DFT (LDA) predicts that ordered Sr0.5Ca0.5HfO3 in I-42m has a computed energy band gap of 4.13 eV.
DFT-PBEsol gives Ni5Te8 in P-3m1 (biaxially strained by +1.6% in the (11-20) plane) a computed energy band gap of 0.00 eV.
DFT-PBE predicts that YLuSi2O7 in C2 (+1.6% uniaxial strain along [001], other dimensions held) has a computed energy band gap of 4.85 eV.
DFT-PBEsol predicts that PdAuBi8 in C222 (-2.25% uniaxial strain along [010]) has a computed energy band gap of 0.00 eV.
DFT-PBE gives LaYO3 in P3m1 a computed energy band gap of 4.04 eV.
DFT-PBEsol gives ordered MgS0.5Se0.5 in P-4m2 (biaxially strained by +3.6% in the (001) plane) a computed energy band gap of 2.48 eV.
GW (G₀W₀@PBEsol) gives BaSn3O4 in Cm a computed energy band gap of 1.20 eV.
DFT-PBE predicts that Si2GeN4 in P21/m has a computed energy band gap of 3.69 eV.
DFT-PBE gives NiBr2 in R-3m a computed energy band gap of 0.63 eV. Measurements on it find a band gap of 3.5 eV (single crystal, 100 K, photoconductivity).
DFT-PBEsol predicts that an ultrathin sheet of ordered Hf0.5Zr0.5SnSe4 (uniaxial strain of -1.2% in the sheet plane, transverse to the shortest primitive vector) has a computed energy band gap of 0.00 eV.
rev-vdW-DF2 predicts that PdSeS in P21/c (-1% uniaxial strain along [001]) has a computed energy band gap of 0.00 eV. In the lab, unstrained PdSeS (PdS2 type) shows a band gap of 0.65 eV.
PBEsol+D3(BJ) gives NaCdBO3 in C2/c a computed energy band gap of 2.05 eV.
HSE06@PBE gives ordered CsGeCl1.5Br1.5 in P-4m2 (lattice parameters set to Cs2Sn2Cl3Br3 values) a computed energy band gap of 2.19 eV.
DFT-HSE06 predicts that HgZnS2 in R3m has a computed energy band gap of 1.35 eV.
HSEsol predicts that ordered Si0.125Ge0.875 in Pmm2 (remark: doubtful: the step to a band edge, which was taken from another method's bands, may not hold here) has a computed energy band gap of 0.59 eV.
DFT-PBE predicts that PdTe2 in P-3m1 (+2% uniaxial strain along [1-100]) has a computed energy band gap of 0.00 eV. In experiments on unstrained PdTe2 (P-3m1), the band gap is 0 eV (a metal, no gap).
rSCAN gives Co3In2S2 in R-3m a computed energy band gap of 0.00 eV. In experiments on it, the band gap is 0 eV (a metal, no gap).
SCAN gives MgSe in P63mc a computed energy band gap of 3.18 eV. Measurements on MgSe (zincblende, F-43m) find a band gap of 4.0 eV.
WC predicts that NiAu7 in Fm-3m has a computed energy band gap of 0.00 eV.
HSE06@PBE predicts that ordered Sn0.5Ge0.5Se0.25Te0.75 in Cm (uniaxial [001] strain of -3%) has a computed energy band gap of 0.47 eV.
HSEsol gives Sc2Ni2N3Cl3 in P-6m2 a computed energy band gap of 0.00 eV.
HSE06@PBE predicts that ordered LiTa0.5Nb0.5O3 in R3 (uniaxial [0001] strain of +1.2%) has a computed energy band gap of 5.45 eV.
DFT-PBEsol predicts that ordered Ba0.5Sr0.5Hf0.5Zr0.5O3 in R-3m (under uniaxial strain of +2% in the [1-100] direction, other dimensions fixed) has a computed energy band gap of 3.25 eV.
DFT (LDA) predicts that Mn6PtNiN2 in P4/mmm (+2.4% biaxial strain in the (001) plane) has a computed energy band gap of 0.00 eV.
vdW-DF2 predicts that BP in P63/mmc has a computed energy band gap of 0.36 eV. As measured, BP (zinc blende, F-43m) has a band gap of 2.0 eV.
B3LYP gives silicon dioxide in P6222 a computed energy band gap of 7.76 eV. Experimentally, SiO2 (phase not stated) has a band gap of 9.0 eV (300 K).
LDA (VWN) predicts that SnCdTe2 in R-3m (lattice parameters set to PbCdTe2 values) has a computed energy band gap of 0.00 eV.
PW91 predicts that ZrOHCl in Pmm2 has a computed energy band gap of 0.00 eV.
HSE06@PBE predicts that ordered ZnS0.5Te0.5 in P3m1 has a computed energy band gap of 1.11 eV. Experiment gives ZnS0.5Te0.5 (alloy) a band gap of 2.36 eV.
PBE+rVV10L gives ordered NiGe0.25Si0.75 in Pm (uniaxial [010] strain of +2%) a computed energy band gap of 0.00 eV.
DFT-PBE gives Ruddlesden–Popper Na2La2Ti3O10 a computed energy band gap of 2.11 eV. In experiments on Na2La2Ti3O10 (I4/mmm), the band gap is 3.5 eV (powder).
GW (G₀W₀@PBE) predicts that SnPtS4 in C2/m (biaxially strained by +3% in the (001) plane) has a computed energy band gap of 1.40 eV.